Computed values

Ir5Sn7 (space group I4mm, tetragonal)
functional: PBE
V/N: 20.5 Å³/atom

ZnO (space group F-43m)
functional: PBEsol
lattice parameter along the a axis: 4.559 Å
density: 5.706 g/cc
mean NN distance: 1.974 Å
minimum nearest-neighbour distance for Zn: 1.974 Å
experimental value: a = 4.47 Å (zinc-blende); ZnO (zincite, P63mc): density = 5.6 g/cm³ (synthetic)

Li2TaAsO6 (space group R3, rhombohedral)
functional: PBE
density: 6.183 g/cc
mean NN distance: 1.896 Å
lattice parameter along the a axis: 5.058 Å
lattice parameter c: 13.30 Å
average As-site bond length (6 nearest neighbors): 1.858 Å

defect chalcopyrite cadmium gallium selenide, biaxial ε_∥ = -0.5%, (001) plane
functional: PBE
V/N: 26.9 Å³/atom
experimental value: unstrained CdGa2Se4 (I-4): volume = 25.28 Å³/atom (diffraction)

15R-silicon carbide, +1.5% shear, axes [0001] and [11-20]
functional: PBEsol
harmonic mean of the directional hole effective masses: 0.688 m₀
strain energy: 1.151 meV/atom
tangential stress: 2.375 GPa
experimental value: unstrained SiC (alpha, wurtzite, P63mc): hole mass = 1 m_e (300 K)

CuAu-ordered GaAs0.5P0.5
functional: PBEsol
calculated smallest direct gap: 1.046 eV
experimental value: GaAs0.5P0.5 (alloy, F-43m): smallest direct gap = 2.04 eV (polycrystal, 1e+17 carriers per cm³, 300 K, electroreflectance)

YAl3O6 (space group C2/m, monoclinic), biaxial ε_∥ = -3.6%, (001) plane
functional: PBE
V/N: 11.1 Å³/atom

LaHfNO2 (space group Pmma, orthorhombic)
functional: r2SCAN
density: 8.548 g/cc
mean NN distance: 2.152 Å
lattice parameter along the a axis: 5.942 Å
b-axis length: 3.978 Å
lattice parameter c: 5.974 Å
average Hf-site bond length (6 nearest neighbors): 2.085 Å

ScBi2FeO6 (space group R3), +1.5% biaxial strain in the (0001) plane
functional: LAK
remark: not the ground state
calculated band gap E_g: 2.19 eV

Li2V3NbO8 (space group R-3m, rhombohedral)
functional: PBE
heat of formation: -2.38 eV per atom

LiBiO3 (space group R3c)
functional: PBEsol
harmonic mean of the directional hole effective masses: 1.972 m₀
Hill-averaged shear modulus G_H: 66.47 GPa
isotropic Young's modulus in the Voigt–Reuss–Hill (VRH) scheme: 162.3 GPa
elastic modulus C11: 177.7 GPa
elastic modulus C12: 47.58 GPa

Zn2SeTe (space group P-6m2)
functional: r2SCAN
remark: doubtful: it includes the strain energy of another functional's geometry
heat of formation: -0.32 eV per atom

HfZr4O10 (space group R-3m)
functional: MACE-MPA-0 (machine-learned potential)
Hill-averaged shear modulus G_H: 85.82 GPa
isotropic Young's modulus in the Voigt–Reuss–Hill (VRH) scheme: 229.4 GPa
elastic modulus C11: 345.8 GPa
elastic modulus C12: 148.5 GPa
elastic modulus C13: 206.4 GPa
elastic modulus C33: 290.7 GPa

TiO2, sheet
functional: PBE
ionization potential: 8.32 eV

ordered Ge0.625Si0.375 (space group P3m1, trigonal)
functional: PBE
calculated band gap E_g: 0.28 eV

Ba2InSbSe5 (space group Cmc21), +0.75% uniaxial strain along [001]
functional: PBEsol
calculated band gap E_g: 0.73 eV
experimental value: unstrained Ba2InSbSe5 (Cmc21): optical gap = 1.92 eV (at an unstated temperature)

Ta2Mo2Ge3Si5 (space group Amm2, orthorhombic)
functional: PBEsol
V/N: 14.4 Å³/atom

cadmium(II) oxide, 2D slab
functional: PBE
ionization potential: 3.78 eV

Li2ZrMoO6 (space group R3, rhombohedral)
functional: PBEsol
calculated smallest direct gap: 2.646 eV

HgZn3S3Te (space group Cm, monoclinic), -0.75% uniaxial strain parallel to [001]
functional: HSE06+D3(BJ)-ATM
calculated band gap E_g: 0.97 eV

LuYAl2O6 (space group R32, rhombohedral), biaxial ε_∥ = +2%, (0001) plane
functional: PET-MAD-S 1.6+D3(BJ) (machine-learned potential)
strain energy: 12.31 meV/atom
average in-plane normal stress (+ tensile, − compressive): 9.748 GPa

Mg2CdZnO4 (space group P3m1, trigonal), biaxial ε_∥ = -2%, (11-20) plane
functional: HSE06@PBE
calculated smallest direct gap: 2.411 eV

tetragonal PbTiO3 (space group P4mm), -3.6% biaxial strain in the (110) plane, other dimensions held
functional: vdW-DF-cx
remark: doubtful: it includes the strain energy of another functional's geometry
strain energy: -4.673 meV/atom

In3GaTe2Se2 (space group P3m1, trigonal), biaxial ε_∥ = +0.5%, (0001) plane
functional: PET-OMAD-S+D3(BJ) (machine-learned potential)
strain energy: 0.374 meV/atom
average in-plane normal stress (+ tensile, − compressive): 0.389 GPa